Computed values

1. ordered Ta₀.₄Nb₀.₆N (P6̄m2, hexagonal), point defect Nb_Ta⁰, 40-atom cell, μ_i = μ_i(pure element): DFT (r2SCAN) E_f 0.0 eV
2. polar orthorhombic HfO₂ (Pca2₁, orthorhombic), point defect V_Hf⁰, 24 atoms per supercell: DFT (r2SCAN) average outward relaxation of the first-neighbor shell around the defect 0.213 Å, maximum host-atom displacement 0.781 Å
3. AuCuO (Cmme, orthorhombic), point defect V_Au⁰, 24-atom cell, μ_i = μ_i(pure element): PBE+D3(BJ) E_f -0.3 eV
4. 211 MAX phase Ti₂AlC, (112̄0) face, t_film = 6.1 Å: DFT (PBEsol) E_surf 2.6 J m-2
5. ordered Mg₀.₄Hg₀.₂Zn₀.₄Te (R3m, rhombohedral), (112̄0) face, t_film = 6.8 Å: DFT (PBE) mean nearest-neighbour distance 2.702 Å, height difference between the highest and lowest nuclei in the film 5.194 Å, shortest interatomic distance 2.608 Å
6. β-NaFeO2-type MgSiN₂, (100) face, t_film = 13.3 Å: PW91 calculated minimum direct band gap 2.272 eV [experiment: MgSiN2 (Pna21): smallest direct gap = 6.35 eV (film, optical transmittance)]
7. half-Heusler TaCoSb, point defect Taᵢ⁰, 24-atom cell, μ_i = μ_i(pure element): DFT (r2SCAN) (remark: doubtful: it includes the strain energy of another functional's geometry) E_f 1.6 eV
8. orthorhombic V₂O₅ (Pmmn, orthorhombic): PET-OMat-S+D3(BJ) (machine-learned potential) mean atomic volume 13 A^3/atom [experiment: volume = 12.65 Å³/atom (diffraction)]
9. 2H-TaS₂, atomically thin sheet, 2-layer-thick film: vdW-DF-cx E_vac − E_F 6.1 eV [experiment: TaS2 (P63/mmc): work function = 5.6 eV]
10. ordered Al₀.₅Ga₀.₅N (P3m1, trigonal), (112̄0) face, t_film = 9.4 Å: PBE0@PBE ionization potential (IP) 7.1 eV
11. ordered Mg₀.₂₅Zn₀.₇₅O (P3m1, trigonal), point defect Cu_Mg, on 1 of 4 sublattice sites: MACE-MPA-0 (machine-learned potential) ΔE_sub 4.6 eV
12. ordered Al₀.₂₅Ga₀.₇₅Te₀.₅Se₀.₂₅S₀.₂₅ (P3m1, trigonal): HSEsol calculated E_g 1.2 eV
13. MgEu (Pm3̄m, cubic): MACE-MPA-0 (machine-learned potential) mean atomic volume 33 A^3/atom
14. SrAg4Sb2 (R-3m), Bi substituting for Sb, 1 in 8: PET-MAD-S 1.6 (machine-learned potential) ΔE_sub 0.4 eV
15. Ge₂SiN₄ (P2₁/m, monoclinic), (010) face, t_film = 7.5 Å: HSE06@PBE calculated E_g 2.2 eV
16. TaMoS2Se2 (P3m1), Te substituting for Se (next to 3 Mo), 1 in 8: rev-vdW-DF2 (remark: doubtful) density of states N(E) averaged over approximately E_F ± 0.4 eV 0.364 states/eV per atom